Simulation summary

HSE06 predicts that a neutral Nb vacancy (V(Nb)) (site 1 of 2) in hexagonal Nb₃ZrN₄ (P-6m2) (supercell of 32 atoms) has an average DOS within approximately ±0.4 eV of the Fermi level of 0.224 states/eV per atom.
r2SCAN gives a neutral O vacancy (V(O)) (next to 3 Rh and 1 Zn) in rhombohedral Zn₂Rh₃MgO₈ (R-3m) (supercell of 28 atoms) an average DOS within approximately ±0.4 eV of the Fermi level of 0.466 states/eV per atom.
PBEsol+D3(BJ) predicts that tetragonal SnSrLi₂Se₄ (I-42m) has a theoretical minimum direct band gap of 1.733 eV.
LDA gives a Hg atom occupying a Zn lattice site (Hg(Zn)) in stannite-type InZn₂CuS₄ (1 out of 8) (remark: doubtful: it includes the strain energy of another functional's geometry) a substitution energy E_sub of 1.41 eV.
HSE06 gives the tetragonal Zr₂HfCN₂(110) surface (I4/mmm) (film thickness 9.1 Å) a WF of 2.29 eV.
PET-OMat-S (machine-learned potential) predicts that monoclinic Al₅Ni₄Co (C2/m) has a ΔE_f of -0.63 eV/atom.
PBEsol gives Hg substituting for Ga in Y2Co2Ga (C2/m) (1 in 6) (remark: doubtful) a total spin moment m_s of the cell of 3.187 μ_B.
HSE06 predicts that triclinic ordered Al₀.₅Ga₀.₅P₀.₂₅As₀.₅Sb₀.₂₅ (P1) has an average electron effective mass of 0.18 m_e.
r2SCAN gives the tetragonal Fe₂MnF₈(101) surface (I-42m) (film thickness 4.3 Å) (remark: not the ground state) an electron affinity χ of 6.75 eV.
r2SCAN+D4 gives a neutral Sb interstitial (Sbᵢ) in hexagonal Al₃AsSb₂ (P6₃mc) (supercell of 48 atoms) (remark: doubtful: the moment doesn't fit the electron count, so bands are partly filled on this k-mesh) a total spin moment m_s of the cell of 0.778 μ_B and a max. atomic spin moment m_s of 0.067 μ_B.
PBEsol gives monoclinic ordered Zr₀.₂₅Ti₀.₇₅Si₀.₈₇₅Ge₀.₁₂₅ (Cm) an average DOS within approximately ±0.4 eV of the Fermi level of 0.393 states/eV per atom.
PBEsol predicts that the hexagonal FeMnSi(10-10) surface (P-62m) (film thickness 5.5 Å) has a mean distance to the closest neighbouring atom of 2.326 Å, a vertical distance between the film's topmost and bottommost nuclei of 4.096 Å and a separation of the closest pair of atoms of 2.259 Å.
r2SCAN gives trigonal Ni₂SrF₆ (P-31m) a V/N of 13.8 Å³ per atom.
PBEsol predicts that a (10-11) film of Ti2Ta (about 9 Å thick, with Hf for the outermost Ti) has an average DOS within approximately ±0.2 eV of the Fermi level of 1.499 states/eV per atom.
PBEsol predicts that Ba4Zn2N2SbAs (Pm) has a V/N of 26.5 Å³ per atom.
LDA gives Sc2SbSe (P-6m2) an average DOS within approximately ±0.4 eV of the Fermi level of 0.548 states/eV per atom.
HSE06 gives the monoclinic Zn₃Cd₃S₄Se₂(100) surface (C2) (film thickness 18.1 Å) a theoretical band gap of 2.55 eV.
HSE06 gives ZnTa2O6 (P42/mnm) a theoretical minimum direct band gap of 4.434 eV. When ZnTa2O6 (Pbcn) is measured, the band gap is 4.36 eV.
HSE06 predicts that trigonal Ga₂PtY₃Mg₃ (P31m) has an average DOS within approximately ±0.4 eV of the Fermi level of 0.578 states/eV per atom.
MACE-MPA-0 (machine-learned potential) predicts that Nb7Mo (I4/mmm) has a V/N of 17.8 Å³ per atom.
PBEsol predicts that a Si atom occupying a P lattice site (Si(P)) (site 3 of 4) in trigonal ordered InP₀.₅As₀.₅ (P3m1) (1 out of 12) has a substitution energy E_sub of 1.53 eV.
MACE-MPA-0 (machine-learned potential) predicts that monoclinic ZnBeTe₂ (Cm) has a ΔE_f of -0.43 eV/atom.
MS-B86bl gives orthorhombic Pd₂Ru₆Cr (Immm) an average DOS within approximately ±0.4 eV of the Fermi level of 0.996 states/eV per atom.
SevenNet-l3i5 (machine-learned potential) predicts that a neutral Ta vacancy (V(Ta)) (4-fold site) in orthorhombic Ta₄SiC₂ (Cmcm) (42-atom supercell, referenced to the pure elements) has a formation enthalpy of 3.84 eV.
PBEsol predicts that a F atom occupying an O lattice site (F(O)) (site 1 of 2) in monoclinic Zn₃K₂O₄ (C2/c) (1 out of 16) has a substitution energy E_sub of -0.03 eV.
HSE06 gives triclinic GaB₄P₅ (P1) a lattice parameter a of 5.771 Å, a b of 8.130 Å and a unit-cell parameter c of 8.843 Å.
r2SCAN+rVV10 predicts that a Cl atom occupying a Se lattice site (Cl(Se)) (site 1 of 2) in trigonal ordered MoS₀.₅SeTe₀.₅ (P3m1) (doped with 12.5% chlorine) has a lattice parameter a of 3.338 Å, a unit-cell parameter c of 13.10 Å, an avg. dopant–NN distance (3 neighbors) of 2.538 Å and a volume change per atom of 0.006 %.
N12 gives orthorhombic W₂TaB₄ (Immm) an average DOS within approximately ±0.4 eV of the Fermi level of 0.334 states/eV per atom.
r2SCAN+D3(BJ) predicts that a two-dimensional crystal of rhombohedral PbLu₂Cl₂ (R-3m) (layer count 1) has a ΔE_f of -1.50 eV/atom.
HISS gives the hexagonal MgCsBr₃(10-10) surface (P6₃/mmc) (film thickness 13.1 Å) an electron affinity χ of 1.12 eV.
EAM (force field) predicts that orthorhombic PtAl₃Cu₂Ti₄ (Amm2) has a V/N of 15.9 Å³ per atom.
HSE06@PBE predicts that a two-dimensional crystal of Janus SnSSe (5-layer-thick film) has a theoretical band gap of 0.89 eV. As measured, SnSSe (alloy, P-3m1) has a band gap of 1.59 eV (nanostructure, diffuse reflectance).